We ran DFT-r2SCAN on PdNiPt$_8$La$_2$ (#191) (+2% biaxial strain in the (10-10) plane) and found that its cell parameter along the c axis is 17.65 Å, its mass density is 14.95 g/cc, its average nearest-neighbor distance is 2.711 Å, its shortest Pd–neighbor distance in the first coordination shell is 2.736 Å, its longest center-to-vertex distance in the Pd coordination polyhedron is 2.766 Å and its out-of-plane strain normal to (10-10) is -1.847 %.
When Hg4SSeTe2 (I-4) (biaxial ε∥ = +1.6%, (100) plane) is calculated with DFT-r2SCAN, the cell parameter along the c axis is 12.82 Å, the mass density is 7.636 g/cc, the average nearest-neighbor distance is 2.674 Å, the shortest Hg–neighbor distance in the first coordination shell is 2.600 Å, the longest center-to-vertex distance in the Hg coordination polyhedron is 2.850 Å and the out-of-plane strain normal to (100) is -2.370 %.
We ran DFT-HSE06 on wurtzite zinc telluride (#186) (-1.6% biaxial strain in the (10-10) plane) and found that its cell parameter along the c axis is 7.014 Å, its mass density is 5.642 g/cc, its average nearest-neighbor distance is 2.638 Å, its shortest Te–neighbor distance in the first coordination shell is 2.638 Å, its longest center-to-vertex distance in the Te coordination polyhedron is 2.654 Å and its out-of-plane strain normal to (10-10) is 1.200 %. As measured, unstrained ZnTe (cubic, F-43m) has a density of 5.636 g/cm³ (single crystal, 298 K). As measured, unstrained ZnTe (hexagonal high-temperature form, P63mc) has a = 4.31, c = 7.09 Å (high-temperature form, above 430 C).
When Pb2HgS2Cl2 (C2/m) is calculated with rev-vdW-DF2 (remark: doubtful), the cell parameter along the c axis is 8.263 Å.
We ran HSE06+D3 on GaIn$_3$TeSe$_3$ (#160) (-1.6% uniaxial strain along [11-20]) and found that its cell parameter along the c axis is 51.91 Å, its mass density is 5.370 g/cc, its average nearest-neighbor distance is 2.643 Å, its shortest Se–neighbor distance in the first coordination shell is 2.533 Å, its longest center-to-vertex distance in the Se coordination polyhedron is 2.643 Å and its average lateral strain is 0.582 %.
We ran DFT-PBEsol on P3-VNaS$_2$ (+1% uniaxial strain along [11-20]) (remark: not the ground state) and found that its cell parameter along the c axis is 19.88 Å, its mass density is 3.253 g/cc, its average nearest-neighbor distance is 2.517 Å, its shortest S–neighbor distance in the first coordination shell is 2.417 Å, its longest center-to-vertex distance in the S coordination polyhedron is 2.429 Å and its average lateral strain is -0.535 %. Measurements on unstrained VNaS2 (R3m) find a = 3.346, c = 21.02 Å (diffraction).
We ran DFT-r2SCAN on Zn2PbTe4 (I-42m) (remark: doubtful) and found that its cell parameter along the c axis is 12.59 Å and its mean bond length between the Pb site and its 4 nearest neighbours is 2.930 Å.
We ran DFT-PBEsol on shandite-type Sn$_2$Co$_3$S$_2$ (-1% biaxial strain in the (10-10) plane) and found that its cell parameter along the c axis is 12.85 Å, its mass density is 7.667 g/cc, its average nearest-neighbor distance is 2.271 Å, its shortest Sn–neighbor distance in the first coordination shell is 2.619 Å, its longest center-to-vertex distance in the Sn coordination polyhedron is 2.795 Å and its out-of-plane strain normal to (10-10) is 0.801 %. When unstrained Sn2Co3S2 (rhombohedral, R-3m) is measured, c = 13.157 Å (180 K) and the density is 7.29 g/cm³ (123 K, calculated from X-ray cell).
When GeS2 (I-42d) (-1% biaxial strain in the (100) plane) is calculated with DFT-HSE06, the cell parameter along the c axis is 8.923 Å, the mass density is 3.115 g/cc, the average nearest-neighbor distance is 2.222 Å, the shortest Ge–neighbor distance in the first coordination shell is 2.221 Å, the longest center-to-vertex distance in the Ge coordination polyhedron is 2.224 Å and the out-of-plane strain normal to (100) is 0.481 %. In the lab, unstrained GeS2 (I-42d) shows c = 9.143 Å (X-ray diffraction). In the lab, unstrained GeS2 (orthorhombic, Fdd2) shows a density of 2.94 g/cm³ (single crystal).
When Pt$_6$CrMo (#123) (+3% biaxial strain in the (100) plane) is calculated with DFT-PBEsol, the cell parameter along the c axis is 8.032 Å, the mass density is 18.07 g/cc, the average nearest-neighbor distance is 2.735 Å, the shortest Pt–neighbor distance in the first coordination shell is 2.729 Å, the longest center-to-vertex distance in the Pt coordination polyhedron is 2.859 Å and the out-of-plane strain normal to (100) is -3.440 %.
When ψ-In$_2$Au$_3$ (+0.8% biaxial strain in the (10-10) plane) is calculated with DFT-r2SCAN, the cell parameter along the c axis is 5.784 Å, the mass density is 12.84 g/cc, the average nearest-neighbor distance is 2.784 Å, the shortest Au–neighbor distance in the first coordination shell is 2.762 Å, the longest center-to-vertex distance in the Au coordination polyhedron is 2.990 Å and the out-of-plane strain normal to (10-10) is -1.531 %. As measured, unstrained In2Au3 (P-3m1) has a = 4.537, c = 5.659 Å (X-ray diffraction).
We ran DFT-HSE06 on zinc(II) selenide (#136) (+0.75% biaxial strain in the (100) plane) and found that its cell parameter along the c axis is 4.079 Å, its mass density is 4.887 g/cc, its average nearest-neighbor distance is 2.453 Å, its shortest Zn–neighbor distance in the first coordination shell is 2.453 Å, its longest center-to-vertex distance in the Zn coordination polyhedron is 2.510 Å and its out-of-plane strain normal to (100) is -0.898 %. In experiments on unstrained ZnSe (zincblende, F-43m), the density is 5.27 g/cm³.